KPH [P1] was studied in r2SCAN meta-GGA, where its conduction-band effective mass equals 0.52 mₑ.

AuGaCl4 [P-1] was studied in rev-vdW-DF2, where its ΔH_f equals -0.88 eV atom⁻¹.

Mg3Cd2ZnTe6 [P3m1] was studied in MGGAC, where its calculated band gap equals 2.34 eV.

Within r2SCAN meta-GGA, Y6Si2PTe3 [C2/m] (+1% biaxial strain in the (001) plane) is found to have a cell parameter a of 18.81 Å, a b-axis lattice constant of 4.243 Å, a c of 8.526 Å, a density of 5.077 g/cm³, an average nearest-neighbor distance ⟨d_NN⟩ of 2.937 Å and a minimum first-shell coordination distance d_min of Si of 2.852 Å.

Within PET-MAD-S 1.6 (machine-learned potential), HfTiGe2O8 [I-4] (-0.8% equibiaxial strain in (001)) is found to have an elastic strain energy of 2.022 meV/atom and an average in-plane stress (tensile positive) of -4.131 GPa.

MgTl2CdF6 [P4/mmm] (P = 12 GPa) was studied in GAM, where its mean atomic volume equals 14.4 Å³ per atom.

CsEuTe2 [P63/mmc] (-2.4% [0001] uniaxial strain) was studied in PET-OMat-S (machine-learned potential), where its mean atomic volume equals 42.9 Å³ per atom.

Within DFT (PBEsol), Fe3CoN4 [P-43m] (+0.5% equibiaxial strain in (001)) is found to have a mean density of states in a window of roughly ±0.2 eV centred on E_F of 0.531 states/eV per atom, an elastic strain energy of 0.388 meV/atom and an average in-plane stress (tensile positive) of 1.384 GPa.

Within rev-vdW-DF2, HfSn2PtS8 [P3m1] (+3.6% (0001) biaxial strain, out-of-plane dimension fixed) is found to have a strong-absorption onset (α = 10 μm⁻¹) of 1.609 eV, an optical reflectance for 589 nm light of 36.56 %, a real refractive index (589 nm) of 3.773, an imaginary part of the refractive index at 589 nm of 1.004, a real refractive index (193 nm) of 2.375 and an imaginary part of the refractive index at 193 nm of 2.080.

Within DFT (PBEsol), InGa4N5 [Cm] (at 6 GPa) is found to have a mean atomic volume of 11.7 Å³ per atom.

Al5NPAs3 [R3m] (P = 3 GPa) was studied in HSE12s, where its calculated min. direct gap equals 0.649 eV.

Within r2SCAN meta-GGA, Mg2Mo4NiRh5 [I4/mmm] (+2% equibiaxial strain in (001)) is found to have a mean atomic volume of 14.7 Å³ per atom.

orthorhombic CuGeO3 [Pmma] (+1.5% shear strain between [001] and [100]) was studied in OFR2 (remark: doubtful: the run may have ended in a false, metastable or unconverged electronic or spin state), where its mean density of states in a window of roughly ±0.2 eV centred on E_F equals 0.304 states/eV per atom, its near-E_F spin polarization equals 1.41 % and its max. atomic spin moment m_s equals 0.638 μB.

Within MACE-MPA-0+D3(BJ) (machine-learned potential), Ga2SeS [R3m] (R3m configuration, 50% heteroatomic pairs) is found to have a ΔH_f of -0.65 eV atom⁻¹.

Within PET-OMat-S (machine-learned potential), RuCuCo2Al4 [I4/mmm] is found to have a min. optical phonon freq. at Γ (imag. as negative) of 136.7 cm⁻¹.

Mn7Sn [I4/mmm] was studied in DFT (PBEsol) (remark: not the ground state; doubtful), where its magnetization M equals 0.75 μB/atom.

Within r2SCAN meta-GGA, NaBe4As2P [C2/m] is found to have a ΔH_f of -0.34 eV atom⁻¹.

Pd3Co2In2 [C2/m] (-3% equibiaxial strain in (100)) was studied in PBEsol+DMFT, where its largest screened d-shell local moment in the paramagnetic phase equals 1.141 μB, its largest equal-time local magnetic moment of any d shell equals 1.688 μB and its quasiparticle mass renormalisation equals 3.223.

TiCoIrCu [P4222] (lattice parameters set to TiCoIrAl values) was studied in DFT (PBEsol), where its mean density of states in a window of roughly ±0.4 eV centred on E_F equals 0.852 states/eV per atom, its near-E_F spin polarization equals -30.34 % and its max. atomic spin moment m_s equals 0.698 μB.

ScInSi2O7 [Imma] (-1% biaxial strain in the (001) plane) was studied in HSE06+BSE, where its E_b (lowest direct exciton) equals 0.579 eV and its BSE refractive index at 589 nm equals 2.038.

Cu2HgSnS4 [I-42m] was studied in WC, where its calculated band gap equals 0.00 eV. In experiments on it, the band gap is 0.9 eV (powder, diffuse reflectance).

Within r2SCAN+D3(BJ), C22H4F8O2 [P-1] is found to have a min. optical phonon freq. at Γ (imag. as negative) of 35.02 cm⁻¹.

In2Al5P3As4 [R3m] was studied in EV93, where its conduction-band effective mass equals 0.39 mₑ.

AgC2N3 [Pnma] (P = 6 GPa) was studied in r2SCAN meta-GGA, where its calculated band gap equals 3.29 eV.

ZrNi7 [P-6m2] was studied in PET-OMat-S (machine-learned potential), where its ΔH_f equals -0.15 eV atom⁻¹.

CdI3 [C2] was studied in optB88-vdW, where its calculated min. direct gap equals 1.979 eV.

FeRh4AuGa2 [P4/mmm] was studied in DFT (PBEsol), where its magnetization M equals 0.52 μB/atom.

cubic antiperovskite Ca3GeO (P = 2 GPa) was studied in DFT (PBEsol), where its mean atomic volume equals 19.9 Å³ per atom. Measurements on Ca3GeO (Pm-3m) at ambient pressure find a volume of 21.14 Å³/atom (diffraction).

Ag4Mg5In [P4/mmm] was studied in DFT (PBEsol), where its mean density of states in a window of roughly ±0.2 eV centred on E_F equals 0.285 states/eV per atom.

P13C2 [R-3m] was studied in HSE06 hybrid DFT, where its mean density of states in a window of roughly ±0.4 eV centred on E_F equals 0.322 states/eV per atom.

Mg3CdSnO6 [R3m] was studied in DFT-LDA, where its calculated band gap equals 0.00 eV.

BeHgZn2S3Se [Cm] was studied in PET-OMat-S (machine-learned potential), where its ΔH_f equals -0.59 eV atom⁻¹.